We ran GGA-PBE on CuNiO2 (P4/mmm, tetragonal) (remark: doubtful) and found that its formation energy is -0.46 eV/atom.

We ran GGA-PBE on WC-type NbN and found that its formation energy is -1.17 eV/atom. As measured, NbN (phase not stated) has a formation enthalpy of -59 kcal/mol (298 K).

When LaNiIn2 (Cmcm, orthorhombic) is calculated with GGA-PBE, the formation energy is -0.42 eV/atom.

When ordered Hf0.25Zr0.5Ti0.25O2 (Pmm2, orthorhombic) is calculated with GGA-PBEsol, the formation energy is -3.41 eV/atom.

We ran MS2 on Ba3Mg2Hf3Sb10 (Amm2, orthorhombic) (remark: doubtful: it includes the strain energy of another functional's geometry) and found that its formation energy is -0.41 eV/atom.

When ordered GaP0.4As0.4Sb0.2 (I-4m2, tetragonal) is calculated with GGA-PBE, the formation energy is -0.32 eV/atom.

We ran MACE-MPA-0 (machine-learned potential) on TiMoCN (R3m, rhombohedral) and found that its formation energy is -0.78 eV/atom.

When ordered PbCdS0.5Se1.5 (Pm, monoclinic) is calculated with PBE+SOC (remark: doubtful: it includes the strain energy of another functional's geometry), the formation energy is -0.48 eV/atom.

We ran GGA-PBEsol on Mn2Co4TlGa (R-3m, rhombohedral) (remark: doubtful: it includes the strain energy of another functional's geometry) and found that its formation energy is 0.07 eV/atom.

When Y4AgHg2Ga (R-3m, rhombohedral) is calculated with MACE-MPA-0 (machine-learned potential), the formation energy is -0.49 eV/atom.

When TiSnSe4 (P-3m1, trigonal) is calculated with PBE+D3(BJ), the formation energy is -0.70 eV/atom.

When CdCl2 (R-3m, rhombohedral) is calculated with PBE+D3, the formation energy is -1.18 eV/atom. When it is measured, the formation enthalpy is -391 kJ/mol (298 K, thermochemical tables).

When AgSbOSe (P3m1, trigonal) is calculated with GGA-PBE (remark: doubtful: it includes the strain energy of another functional's geometry), the formation energy is -0.14 eV/atom.

We ran GGA-PBEsol on ordered In0.5Al0.5N (Pmc2_1, orthorhombic) and found that its formation energy is -0.74 eV/atom.

When ordered In0.4Ga0.6P (R3m, rhombohedral) is calculated with PET-OMat-S (machine-learned potential), the formation energy is -0.31 eV/atom.

We ran PET-OMAD-S (machine-learned potential) on Pb3SeTe2 (I4/mmm, tetragonal) and found that its formation energy is -0.41 eV/atom.

When ordered Mg0.5Zn0.5SnO3 (R3, rhombohedral) is calculated with SevenNet-0 (machine-learned potential), the formation energy is -1.84 eV/atom.

When Ru5Si3 (P6_3/mcm, hexagonal) is calculated with GGA-PBE, the formation energy is -0.40 eV/atom.

We ran rev-vdW-DF2 on In2Al4N5As (P3m1, trigonal) and found that its formation energy is -0.87 eV/atom.

When TaNb4 (Fmmm) is calculated with PET-OMat-S (machine-learned potential), the formation energy is 0.00 eV/atom.

We ran GGA-PBEsol on 2H-SiC (P63mc) (started as wurtzite) (remark: doubtful: it includes the strain energy of another functional's geometry) and found that its formation energy is -0.25 eV/atom. In the lab, SiC (3C, F-43m) shows a formation enthalpy of -62.7 kJ/mol, or -0.325 eV/atom (298 K).

When ordered WGe0.2Si1.8 (Fmm2, orthorhombic) is calculated with GGA-PBE, the formation energy is -0.28 eV/atom.

When ordered W0.5Mo0.5SeTe (P-6m2, hexagonal) is calculated with PBE+rVV10L (remark: doubtful: it includes the strain energy of another functional's geometry), the formation energy is -0.36 eV/atom.

We ran r²SCAN on Mg3Si2GeAs6 (P31m, trigonal) and found that its formation energy is -0.24 eV/atom.